{"compound": "MnSe", "space_group": "Fm-3m, no. 225", "experiment": "volume 20.66 Å³/atom (diffraction)", "method": "SevenNet-l3i5 (machine-learned potential)", "remark": "not the ground state", "volume [Å³/atom]": 20}
{"compound": "Sb4Ga3AlN8", "space_group": "P3m1", "method": "PET-OMat-S (machine-learned potential)", "volume [Å³/atom]": 16}
{"compound": "Al2NP", "space_group": "R3m", "system": "+2% biaxial strain in the (0001) plane", "method": "PBE+D3(BJ)", "volume [Å³/atom]": 15}
{"compound": "AlSb", "space_group": "Cmcm", "experiment": "AlSb (F-43m): volume 28.86 Å³/atom (diffraction)", "method": "PBEsol", "volume [Å³/atom]": 23}
{"compound": "Hf2ZrSiO8", "space_group": "Pmm2", "method": "SevenNet-0 (machine-learned potential)", "volume [Å³/atom]": 11}
{"compound": "AlCaF6Li", "space_group": "P312, no. 149", "experiment": "AlCaF6Li (P-31c): volume 11.63 Å³/atom (diffraction)", "method": "vdW-DF", "volume [Å³/atom]": 12}
{"compound": "CoNiSi2W8", "space_group": "P422, no. 89", "method": "PBEsol", "volume [Å³/atom]": 14}
{"compound": "Cs2HgBiF6", "space_group": "Fm-3m", "system": "at 4 GPa", "method": "PET-MAD-S 1.6 (machine-learned potential)", "volume [Å³/atom]": 20}
{"compound": "Ga5InN6", "space_group": "P3m1", "system": "-0.5% biaxial strain in the (0001) plane", "method": "PET-MAD-S 1.6 (machine-learned potential)", "volume [Å³/atom]": 12}
{"compound": "orthorhombic SiSr2", "system": "biaxially strained by +1.5% in the (010) plane", "experiment": "unstrained SiSr2 (Pnma): volume 33.35 Å³/atom (diffraction)", "method": "PET-MAD-S 1.6 (machine-learned potential)", "volume [Å³/atom]": 34}
{"compound": "Ni2GeSi", "space_group": "Pmc21", "system": "-2.4% uniaxial strain along [100]", "method": "PET-OMat-S (machine-learned potential)", "volume [Å³/atom]": 13}
{"compound": "HgSSeZn", "space_group": "Pmm2, no. 25", "system": "biaxially strained by -1.5% in the (001) plane", "method": "revPBE", "volume [Å³/atom]": 26}